formula  space group  lab value  method  result
tetragonal AgF4K  I4/mcm, tetragonal  -  HSE06  calculated smallest valence-to-conduction band separation at the same k-point 3.98 eV
chalcopyrite AgGaS2  -  band gap 2.64 eV (300 K, direct, absorption), band gap 2.6 eV, density 4.58 g/cm³  HSE06+D3  calculated smallest valence-to-conduction band separation at the same k-point 2.36 eV; calculated fundamental gap including spin–orbit effects 2.35 eV; density 4.81 g/cc; energy relative to competing phases -72 meV/atom
rhombohedral ordered CdSe0.2S0.8  R3m, rhombohedral  -  HSE06+D3  calculated smallest valence-to-conduction band separation at the same k-point 1.77 eV; density 5.08 g/cc; energy relative to competing phases 6 meV/atom
orthorhombic ordered Mg0.25Cd0.75Te  Amm2, orthorhombic  -  HSE06  calculated smallest valence-to-conduction band separation at the same k-point 1.91 eV
monoclinic Cu2HgSeSiTe3  Cm, monoclinic  -  HSE06  calculated smallest valence-to-conduction band separation at the same k-point 0.78 eV; calculated fundamental gap including spin–orbit effects 0.55 eV
tetragonal Cr2CuO4  I41/amd, tetragonal  density 5.4 g/cm³ (tetragonal, 298 K)  HSE06  calculated smallest valence-to-conduction band separation at the same k-point 2.23 eV; density 5.45 g/cc; energy relative to competing phases -6 meV/atom
tetragonal BeN2Sr2  I4/mmm, tetragonal  -  HSE06  calculated smallest valence-to-conduction band separation at the same k-point 1.83 eV
monoclinic NaRbS3Zr  C2/c, monoclinic  -  HSE06  calculated smallest valence-to-conduction band separation at the same k-point 2.97 eV
tetragonal ordered Mg0.5Cd0.5Se  P-4m2, tetragonal  -  HSE06  calculated smallest valence-to-conduction band separation at the same k-point 2.49 eV; calculated fundamental gap including spin–orbit effects 2.36 eV
orthorhombic AlCrMgO4  Imma, orthorhombic  -  HSE06  calculated smallest valence-to-conduction band separation at the same k-point 5.28 eV; density 4.03 g/cc; energy relative to competing phases 2 meV/atom
Y2Te3  Fddd  -  HSE06  calculated smallest valence-to-conduction band separation at the same k-point 1.29 eV; calculated fundamental gap including spin–orbit effects 0.96 eV
monoclinic Se2Te  C2, monoclinic  -  HSE06  calculated smallest valence-to-conduction band separation at the same k-point 1.25 eV
orthorhombic MoNbO4  Cmmm, orthorhombic  -  HSE06  calculated smallest valence-to-conduction band separation at the same k-point 0.94 eV; density 5.98 g/cc; energy relative to competing phases 32 meV/atom
O'3-NaNiO2  C2/m  density 4.72 g/cm³ (monoclinic low-temperature form)  HSE06  calculated smallest valence-to-conduction band separation at the same k-point 2.66 eV; density 4.82 g/cc; energy relative to competing phases -35 meV/atom
triclinic Bi2Cs2O5  P1, triclinic  -  HSE06  calculated smallest valence-to-conduction band separation at the same k-point 3.44 eV
cubic K2O3Pb2  I213, cubic  -  HSE06  calculated smallest valence-to-conduction band separation at the same k-point 2.36 eV; calculated fundamental gap including spin–orbit effects 1.66 eV
rhombohedral B2BiO6Sc  R-3, rhombohedral  -  HSE06  calculated smallest valence-to-conduction band separation at the same k-point 5.34 eV
orthorhombic CsCuO2  Cmcm, orthorhombic  -  HSE06  calculated smallest valence-to-conduction band separation at the same k-point 3.29 eV
rhombohedral ordered Ga0.5Al0.5Sb  R3m, rhombohedral  -  HSE06  calculated smallest valence-to-conduction band separation at the same k-point 0.99 eV; calculated fundamental gap including spin–orbit effects 0.76 eV
orthorhombic InLuO3  Ibca, orthorhombic  InLuO3 (P63cm): density 8.3 g/cm³  r2SCANh  calculated smallest valence-to-conduction band separation at the same k-point 3.48 eV; calculated fundamental gap including spin–orbit effects 3.40 eV; density 8.333 g/cc; energy relative to competing phases 28 meV/atom
tetragonal Ag2GaInTe4  I-4, tetragonal  AgGa0.5In0.5Te2 (alloy, I-42d): band gap 1.12 eV (film, 295 K, optical absorption edge), band gap 1.16 eV (film, 295 K, optical absorption edge)  HSE06  calculated smallest valence-to-conduction band separation at the same k-point 1.13 eV; calculated fundamental gap including spin–orbit effects 0.90 eV
tetragonal CdP4Si2Zn  I-4, tetragonal  -  HSE06  calculated smallest valence-to-conduction band separation at the same k-point 2.12 eV; density 3.69 g/cc; energy relative to competing phases 11 meV/atom
tetragonal Cu3N5Sr6  P42mc, tetragonal  -  HSE06  calculated smallest valence-to-conduction band separation at the same k-point 1.62 eV; calculated fundamental gap including spin–orbit effects 1.48 eV
AcAlO3  Pm-3m  -  HSEsol  calculated smallest valence-to-conduction band separation at the same k-point 5.50 eV; density 8.97 g/cc